| Formula | Symmetry | Case | Theory | Remark | Result | lab value |
|---|---|---|---|---|---|---|
| Ag2GaAlTe4 | No. 82 | temperature: 300 | r²SCAN | - | κL along c at 300 K (r2SCAN-BTE) 1.61 W/mK | - |
| ordered PtSe0.25S0.75 | No. 3 | - | r2SCAN with the gap of HSE06, with independent particles | - | thin-film extinction coefficient (k) at λ = 193 nm 1.92; optical constant n of the film at a wavelength of 193 nm 2.23 | - |
| ZnGaAsS | R3m | temperature: 300 | r2SCAN+rVV10 | - | highest principal lattice thermal conductivity (LTC) at 300 K from an r2SCAN phonon BTE calculation 22.68 W/mK; κL (avg., isotopically pure, 300 K, r2SCAN-BTE) 21.95 W/mK; 4-phonon to total scattering rate ratio for heat-carrying modes (phonon BTE, r2SCAN, 300 K) 12.1 %; phonon mean free path at which the normalized cumulative κL reaches 0.5 (BTE with r2SCAN, T = 300 K) 274.0 nm; BTE-calculated LTC along the a axis at 300 K using r2SCAN 22.68 W/mK; r2SCAN lattice thermal conductivity κL in the b direction at 300 K from the phonon Boltzmann equation 22.68 W/mK | - |
| SrSnO3 (strontium tin oxide) | No. 148 | - | r2SCAN+rVV10 | - | average volume per atom 14.6 Å³/atom | SrSnO3 (Pnma): volume 13.07 Å³/atom (diffraction) |
| LaOSe | No. 64 | (100)-oriented surface | r²SCAN | - | VBM depth below vacuum 4.96 eV | - |
| Lu3CuO6 | No. 2 | - | Boltzmann equation in r2SCAN+U | - | κC/(κP + κC) at T = 300 K (r2SCAN+U phonon BTE) 4.21 %; mode-averaged phonon linewidth normalized by frequency at 300 K in r2SCAN with a Hubbard U correction 2.7 %; average κ_lat (r2SCAN+U, 300 K) 7.66 W/mK | - |
| Zn2Ga2O5 | No. 8 | temperature: 300 | Boltzmann equation in r2SCAN | - | mean phonon thermal conductivity at 300 K calculated with the r2SCAN functional 13.1 W/mK; minimum over directions of the lattice thermal conductivity κl at 300 K from r2SCAN Boltzmann transport 7.94 W/mK; lattice thermal conductivity anisotropy ratio κ_max/κ_min at 300 K (BTE, r2SCAN) 2.52; mean ratio of phonon line width to phonon frequency at 300 K (DFT-BTE, r2SCAN) 1.20 %; wave-like tunneling fraction of the lattice thermal conductivity at 300 K from the Boltzmann transport equation with r2SCAN 1.00 % | - |
| wurtzite beryllium telluride | No. 186 | carriers: electrons | a model fitted to full electron-phonon transport (PBEsol, on bands fitted to HSE06's, with spin-orbit coupling) | not converged | maximum n-type power factor (direction-averaged, from a model fitted to full matrix elements) 33 μW/(cm K²) | - |
| ScTc2SiC | No. 63 | (111)-oriented surface | r²SCAN | - | γ_surf 2.06 J/m² | - |
| Mg4HfS6 | C2/m | - | r²SCAN | - | E_form -1.69 eV/atom | - |
| MgBeMn2Ga4Mo3O16 | No. 156 | (11-20)-oriented surface | r²SCAN | - | VBM depth below vacuum 4.95 eV | - |
| La2CO5 | C2/c | temperature: 300 | Boltzmann equation in PET-MAD, on a structure that the potential relaxed and DFT didn't | - | relative weight of the Wigner coherence term in κ_lat at 300 K (BTE with an ML interatomic potential) 21.06 %; τ_4ph⁻¹/τ_tot⁻¹ for heat-carrying phonons at T = 300 K (machine-learned potential, Boltzmann equation) 20.2 %; phonon mean free path at which the normalized cumulative κL reaches 0.5 (BTE with an MLFF, T = 300 K) 40.6 nm; aa component of the lattice thermal conductivity tensor at 300 K (phonon Boltzmann equation, ML interatomic potential) 2.03 W/mK; BTE-calculated LTC along the b axis at 300 K using a machine-learning force field (MLFF) 2.04 W/mK; c-axis lattice thermal conductivity at 300 K from the Boltzmann transport equation with a machine-learned potential 2.46 W/mK | - |
| RuBe3 | No. 139 | (114)-oriented surface | r²SCAN | - | γ_surf 2.66 J/m² | - |
| NaSiB3 | R-3m | - | Meep, on r2SCAN with the gap of HSE06 | - | extinction ratio of the wire-grid polariser at a wavelength of 248 nm 41.5 dB; wire-grid polarizer transmittance at 248 nm 20 % | - |
| ordered PtSe1.5S0.5 | No. 164 | - | HSE06 | - | theoretical minimum direct band gap 0.99 eV | - |
| Ge3SiS8 | Cc | - | a fit to the RPA's screening (on r2SCAN's bands) | - | inverse range of the dielectric screening 1.22 Å⁻¹ | - |